Calculated properties

HSE06 run on ordered Cd0.5Zn0.5S [R3m], ε_[0001] = -1.6%, uniaxial finished: calculated Eg (direct) = 2.506 eV
r2SCAN run on BaAu2SiSe4 [I222] finished: calculated Eg (direct) = 1.390 eV
GLLB-SC run on FeSi-type RuSi [P2_13] finished: calculated Eg (direct) = 0.427 eV [measured: band gap = 0.26 eV (electrical transport)]
r2SCAN run on CdZnGeSe4 [I-4], uniaxial strain ∥ [100]: +2.4%, transverse dimensions constant finished: calculated Eg (direct) = 1.270 eV
r²SCANh run on ordered Cd0.5Hg0.25Zn0.25Te [R3m] finished: calculated Eg (direct) = 1.113 eV
HSE06 run on LiCu3TiTe4 [P-43m] finished: calculated Eg (direct) = 2.079 eV, hole eff. mass (directional harmonic avg.) = 0.437 m₀, shear modulus (VRH average) = 15.45 GPa, Young's modulus E in the Hill approximation = 40.60 GPa, elastic tensor component C11 = 57.83 GPa, elastic tensor component C12 = 25.70 GPa
HSE06 run on ordered Al1.5In0.5S3 [Cm], +2% equibiaxial strain in (001) finished: calculated Eg (direct) = 3.594 eV
r2SCAN run on CuPt-ordered In0.5Al0.5P, pressure: 3 GPa finished: calculated Eg (direct) = 2.327 eV [measured: In0.5Al0.5P (zincblende random alloy, F-43m): smallest direct gap = 2.6 eV (film, low-temperature optical absorption)]
HSE06 run on Al3BP3As [Pmm2], +0.75% equibiaxial strain in (001) finished: calculated Eg (direct) = 1.520 eV
MN15-L run on CdSe [Fm-3m] finished: calculated Eg (direct) = 2.038 eV [measured: CdSe (hexagonal, P63mc): band gap = 1.7 eV]
HISS run on Cd2HgSTe2 [Imm2] finished: calculated Eg (direct) = 1.197 eV
HSE06 run on GaAl2BP4 [R3m] finished: calculated Eg (direct) = 1.789 eV
DSH run on ordered CaTiSn0.5Si0.5O5 [C2], +1.5% equibiaxial strain in (010) finished: calculated Eg (direct) = 5.859 eV
rVV10 run on ordered WSe0.5STe0.5 [Cm], ε_[001] = -1%, uniaxial finished: calculated Eg (direct) = 0.671 eV
MN12-SX run on Cs2KOCl [P4/mmm] (remark: doubtful: the run may have ended in a false, metastable or unconverged electronic or spin state) finished: calculated Eg (direct) = 0.809 eV
PBEsol run on ordered Cs0.5Rb0.5AgTe [P-3m1], constrained to the CsKAg2Te2 lattice finished: calculated Eg (direct) = 0.565 eV
HISS+SOC run on ordered Sc2S2Te0.5Se0.5 [C2/m] finished: calculated Eg (direct) = 2.573 eV
r²SCAN0 run on Al3AsSb2 [P3m1], pressure: 0.5 GPa finished: calculated Eg (direct) = 1.924 eV
CAM-B3LYP run on BaTiO3 [P2_1/m] finished: calculated Eg (direct) = 8.967 eV [measured: BaTiO3 (P4mm): smallest direct gap = 3.05 eV (298 K, optical absorption)]
r²SCAN+SOC run on Rb2LiBi [Cmcm], +2% biaxial strain in the (001) plane, other dimensions held finished: calculated Eg (direct) = 0.451 eV
r2SCAN run on Cu2GeS2Te [Imm2] finished: calculated Eg (direct) = 0.476 eV
HSE06 run on TlBiS2 [R3m] finished: calculated Eg (direct) = 1.133 eV [measured: TlBiS2 (R-3m): band gap = 0.4 eV]
vdW-DF3-opt1 run on Cs3RbTe2 [P-4m2], +1.5% biaxial strain in the (001) plane finished: calculated Eg (direct) = 1.719 eV
optB88-vdW run on PbSn4SeTe4 [I4mm] finished: calculated Eg (direct) = 0.426 eV
MVS run on ordered In0.6Al0.4As [Imm2] finished: calculated Eg (direct) = 2.031 eV
PBEsol run on zinc-blende ZnS, +1% equibiaxial strain in (110) finished: calculated Eg (direct) = 1.976 eV [measured: unstrained ZnS (β, F-43m): band gap = 3.54 eV (300 K)]
HSE06 run on YZn3InO6 [R3m], constrained to the ScZn3InO6 lattice finished: calculated Eg (direct) = 2.032 eV
r2SCAN run on Na3GaP2O8 [C2/m], constrained to the Na3InP2O8 lattice finished: calculated Eg (direct) = 4.652 eV
r2SCAN run on Ge5SSe3Te [R3m] finished: calculated Eg (direct) = 0.744 eV
HSE06+D3 run on β-GaTe, ε_[1-100] = -2.4%, uniaxial finished: calculated Eg (direct) = 1.715 eV, strain-induced change in total energy = 4.199 meV/atom, uniaxial stress σ (positive in tension) = -1.798 GPa [measured: GaTe (P63/mmc): smallest direct gap = 1.45 eV (film, optical transmission)]
HSEsol run on ordered Ga0.4Al0.6P0.6As0.4 [R3m], +0.5% equibiaxial strain in (0001) finished: calculated Eg (direct) = 2.098 eV
HSE03 run on KNaS [P6_3/mmc] finished: calculated Eg (direct) = 3.066 eV